| compound | space group | theory | volume [Å³/atom] | experiment |
|---|---|---|---|---|
| B3 MgO | - | DFT-LDA | 11.6 | MgO (Fm-3m): volume 9.31 Å³/atom (296 K, diffraction) |
| ZrHfO4 | C2/m | PET-OMat-S+D3(BJ) (machine-learned potential) | 13.8 | - |
| ZrNiSi2 | Pmn21 | DFT (PBEsol) | 14.0 | - |
| zinc-blende AlAs | - | DFT (PBE) | 23.5 | volume 22.67 Å³/atom (diffraction) |
| SnGeBi4Te8 | Cm | PBE+D3(BJ) | 32.5 | - |
| B1 HfN | - | MS2 | 11.4 | volume 11.53 Å³/atom (diffraction) |
| Hf2Nb3CN4 | Cm | PET-OMat-S (machine-learned potential) | 11.5 | - |
| HgZn3Te4 | Cm | PET-MAD-S 1.6 (machine-learned potential) | 30.2 | - |
| Tl2Au | I4/mcm | SevenNet-0 (machine-learned potential) | 26.8 | volume 24.60 Å³/atom (diffraction) |
| SiGe | Imm2 | DFT (PBE) | 23.4 | - |
| CdI2-type HfSe2 | - | PET-MAD-S 1.6+D3(BJ) (machine-learned potential) | 25.1 | - |
| AlIn5P6 | Pm | DFT (PBE) | 25.4 | - |
| TaYO4 | P2_1 | DFT (PBE) | 12.1 | TaYO4 (P2/c): volume 12.25 Å³/atom (diffraction) |
| AlIn2PAs2 | Cm | SevenNet-l3i5 (machine-learned potential) | 26.5 | - |
| PdPtIr2Si4 | Pm | DFT (PBEsol) | 14.4 | - |
| Li4Ag8ZnGa3 | Pm-3m | DFT (PBEsol) | 15.1 | - |